{"formula": "monoclinic Ag2 Ge1 Pb1 S2 Se2", "sg": "C2", "xc": "r2SCAN meta-GGA", "remark": "without LO-TO splitting", "highest zone-center phonon frequency [cm-1]": 371}
{"formula": "cubic Mg1 Pd1 Rh1 Zn1", "sg": "F-43m", "xc": "PET-MAD-S 1.6 (machine-learned potential)", "remark": "without LO-TO splitting", "highest zone-center phonon frequency [cm-1]": 303}
{"formula": "tetragonal Al1 Ga1 Pb1 S4", "sg": "P4/nbm", "xc": "DFT (PBEsol)", "remark": "without LO-TO splitting", "highest zone-center phonon frequency [cm-1]": 470}
{"formula": "ZnS", "sg": "P3m1", "case": "+1.6% biaxial strain in the (0001) plane", "xc": "DFT (PBEsol)", "remark": "without LO-TO splitting", "highest zone-center phonon frequency [cm-1]": 332, "experimental value": "unstrained ZnS (F-43m): highest zone-centre phonon 277 cm⁻¹ (Raman scattering at room temperature)"}
{"formula": "cubic Au1 Ca1 Ga1 La1", "sg": "F-43m", "xc": "HSE06 hybrid DFT", "remark": "without LO-TO splitting", "highest zone-center phonon frequency [cm-1]": 173}
{"formula": "Ta3Mo5", "sg": "P4/mmm", "xc": "DFT (PBEsol)", "remark": "without LO-TO splitting", "highest zone-center phonon frequency [cm-1]": 271}
{"formula": "cubic Ge1 Mg3 O1", "sg": "Pm-3m", "xc": "WC", "remark": "without LO-TO splitting", "highest zone-center phonon frequency [cm-1]": 419}
{"formula": "cubic Ag1 Au4 Zr1", "sg": "F-43m", "xc": "EAM (force field)", "remark": "without LO-TO splitting", "highest zone-center phonon frequency [cm-1]": 190}
{"formula": "Mo4Rh3Pt", "sg": "Cmm2", "xc": "DFT (PBEsol)", "remark": "without LO-TO splitting", "highest zone-center phonon frequency [cm-1]": 250}
{"formula": "Rb2MgSiSe4", "sg": "I-42m", "xc": "DFT (PBEsol)", "remark": "without LO-TO splitting", "highest zone-center phonon frequency [cm-1]": 409}
{"formula": "orthorhombic Ag2 Hg1 S2 Se2 Sn1", "sg": "Fmm2", "xc": "DFT-LDA", "remark": "without LO-TO splitting", "highest zone-center phonon frequency [cm-1]": 307}
{"formula": "tetragonal Be1 In2 N4 Si1", "sg": "I-42m", "xc": "r2SCAN meta-GGA", "remark": "without LO-TO splitting", "highest zone-center phonon frequency [cm-1]": 757}